β-Si<sub>3</sub>N<sub>4</sub>, neutral vacant Si site (VSi), 28-atom cell
functional: PBE
remark: doubtful
maximum site-projected spin moment: 0.621 Bohr magnetons

Ni2PAs [P-6m2], (11-20) surface, 7.0 Å film
functional: rVV10
average DOS within approximately ±0.2 eV of the Fermi level: 0.593 states/eV per atom

tetragonal YTaO<sub>4</sub> [I-4m2, no. 119]
functional: PBEsol
volume per atom: 14.5 Å³/atom
experimental value: YTaO4 (P2/c): volume = 12.22 Å³/atom (diffraction)

orthorhombic Ni<sub>5</sub>Au<sub>7</sub>AgIn<sub>3</sub> [Amm2, no. 38]
functional: r²SCAN
average DOS within approximately ±0.4 eV of the Fermi level: 0.572 states/eV per atom

monoclinic ordered In<sub>0.4</sub>Ga<sub>0.2</sub>Al<sub>0.4</sub>P [Cm, no. 8], neutral vacant P site (VP) (next to 2 Al and 2 Ga), 30-atom cell, from the pure elements
functional: PBE
formation energy: 3.75 eV

hexagonal FeTe, (11-20) facet, 4.0 Å film
functional: LDA
calculated E<sub>gap</sub>: 0.00 eV

Ti4CN [I-4m2]
functional: PBE
average DOS within approximately ±0.2 eV of the Fermi level: 0.518 states/eV per atom

Al<sub>2</sub>Si<sub>2</sub>O<sub>7</sub>, (001) thin film, about 9 Å thick (on the ordered crystal's own axes), with Sc for the outermost Al
functional: PBEsol
EA: 0.99 eV

rhombohedral InAlO<sub>3</sub> [R3c, no. 161], Zn incorporated on the Al sublattice (ZnAl), 1 in 8
functional: PBE+D3
net spin magnetisation per cell: 1 Bohr magnetons
maximum site-projected spin moment: 0.104 Bohr magnetons

C, 2D form
functional: PBE+D3
workfunction: 4.35 eV

ilmenite-type NiTiO<sub>3</sub>, (0001) facet, 9.2 Å film
functional: PBE
calculated E<sub>gap</sub>: 0.51 eV

monoclinic HfVTe<sub>4</sub> [P2/m, no. 10], 2D form, 2 layers
functional: PBE+D3(BJ)
workfunction: 4.84 eV

1T-PtSe<sub>2</sub>
functional: PBE+D3(BJ)
volume per atom: 19.7 Å³/atom
experimental value: volume = 20.18 Å³/atom (diffraction)

orthorhombic IrCoSi<sub>2</sub> [Pmc2<sub>1</sub>, no. 26], (010) facet, 12.4 Å film
functional: PBE
remark: doubtful
average DOS within approximately ±0.2 eV of the Fermi level: 0.399 states/eV per atom

trigonal ordered Ge<sub>0.5</sub>Si<sub>0.5</sub>C [P3m1, no. 156], neutral H interstitial (H<sub>i</sub>), 36-atom cell
functional: HSE06@PBE
calculated maximum bandgap in the neighbourhood of the Fermi energy: 2.117 eV
net spin magnetisation per cell: 1 Bohr magnetons
maximum site-projected spin moment: 0.143 Bohr magnetons

tetragonal Co<sub>2</sub>ZrSi<sub>2</sub> [I4/mmm, no. 139], (100) facet, 7.4 Å film
functional: vdW-DF2
remark: doubtful: it includes the strain energy of another functional's geometry
surface formation energy: 2.16 J/m²

trigonal MoP [P3m1, no. 156], under +1.2% of biaxial strain in the (0001) plane
functional: PBEsol
a-axis length: 3.248 angstrom
c lattice constant: 3.150 angstrom

B2 CoAl [Pm-3m, no. 221], (110) facet, 10.1 Å film
functional: r²SCAN
calculated E<sub>gap</sub>: 0.00 eV
experimental value: bulk CoAl (Pm-3m): band gap = 0 eV (metallic, no gap)

zincblende SiC, Sn incorporated on the Si sublattice (SnSi), 1 in 27
functional: LDA
a-axis length: 4.365 angstrom
average nearest-neighbor distance at the 4-coordinate dopant site: 2.070 angstrom
relative change in volume per atom: 1.717 %

rhombohedral ordered Sn<sub>0.25</sub>Si<sub>0.25</sub>Ge<sub>0.5</sub> [R3m, no. 160], (11-20) facet, 6.3 Å film, hydrogen-capped
functional: PET-OMAD-S (machine-learned potential)
surface energy referenced to the bulk and molecular H<sub>2</sub>: 0.245 J/m²

monoclinic MnNbSi<sub>2</sub> [P2<sub>1</sub>, no. 4], (001) facet, 9.5 Å film
functional: PBEsol
⟨d<sub>NN</sub>⟩: 2.375 angstrom
separation of the film's two opposite outermost atomic planes: 8.042 angstrom
minimum interatomic distance: 2.235 angstrom

ordered Sb<sub>2</sub>S<sub>1.5</sub>Se<sub>1.5</sub>, 2D form
functional: HSE06
EA: 4.23 eV

monoclinic ordered Si<sub>0.5</sub>Ge<sub>0.5</sub> [C2/m, no. 12], neutral Si antisite on the Ge site (SiGe), under -1% of biaxial strain in the (11-20) plane ({110} on the underlying cubic axes), 36-atom cell
functional: PBEsol
calculated maximum bandgap in the neighbourhood of the Fermi energy: 0.267 eV
calculated highest occupied to lowest unoccupied eigenvalue gap: 0.267 eV
experimental value: Si0.5Ge0.5 (alloy, amorphous): optical gap = 1.45 eV (film, hydrogenated a-Si,Ge:H, about 50 at.% Ge, glow discharge, Tauc plot)

triclinic MoReS<sub>2</sub>Se<sub>2</sub> [P1, no. 1], neutral vacant Se site (VSe) (site 4 of 4), 24-atom cell
functional: r²SCAN
remark: doubtful: the cells may differ in a second way, such as a distortion that only some of them made, so their differences needn't come from the stated change
average DOS within approximately ±0.4 eV of the Fermi level: 0.298 states/eV per atom

GeSb2Te4 [R-3m], Br substituting for Te (next to 3 Sb and 3 Te), 1 in 16
functional: PBEsol
a-axis length: 4.245 angstrom
c lattice constant: 38.87 angstrom
average nearest-neighbor distance at the 6-coordinate dopant site: 3.265 angstrom
relative change in volume per atom: 0.108 %

La2Mn3Ir3Ge4 [P2/m]
functional: WC
average DOS within approximately ±0.4 eV of the Fermi level: 0.633 states/eV per atom
near-E<sub>F</sub> spin polarization: -43.57 %
maximum site-projected spin moment: 2.521 Bohr magnetons

tetragonal ordered CuGa<sub>0.5</sub>Al<sub>0.5</sub>S<sub>2</sub> [I-4, no. 82], neutral vacant Cu site (VCu) (site 1 of 2), under +2.25% of biaxial strain in the (001) plane, 32-atom cell
functional: PBE
mean radial shift ⟨Δr⟩ of the defect's first neighbours (negative if inward): -0.031 angstrom
maximum change in position of a host atom: 0.078 angstrom

trigonal Ge<sub>3</sub>C [P3m1, no. 156], (11-20) facet, 5.4 Å film
functional: PBE
workfunction: 4.64 eV

orthorhombic ordered W<sub>0.5</sub>Mo<sub>0.5</sub>O<sub>3</sub> [Amm2, no. 38]
functional: PBE0@PBE
calculated direct band gap: 3.113 eV

rhombohedral InScO<sub>3</sub> [R32, no. 155]
functional: SCAN
calculated E<sub>gap</sub>: 3.44 eV

Ag2CuSn [Pm]
functional: MACE-MPA-0 (machine-learned potential)
lowest zone-center optical phonon frequency (negative if imaginary): 42.11 cm⁻¹

Ga4Te2SeS [P3m1], Sb substituting for S, 1 in 4
functional: PBE+D3(BJ)
ΔE<sub>sub</sub>: 1.49 eV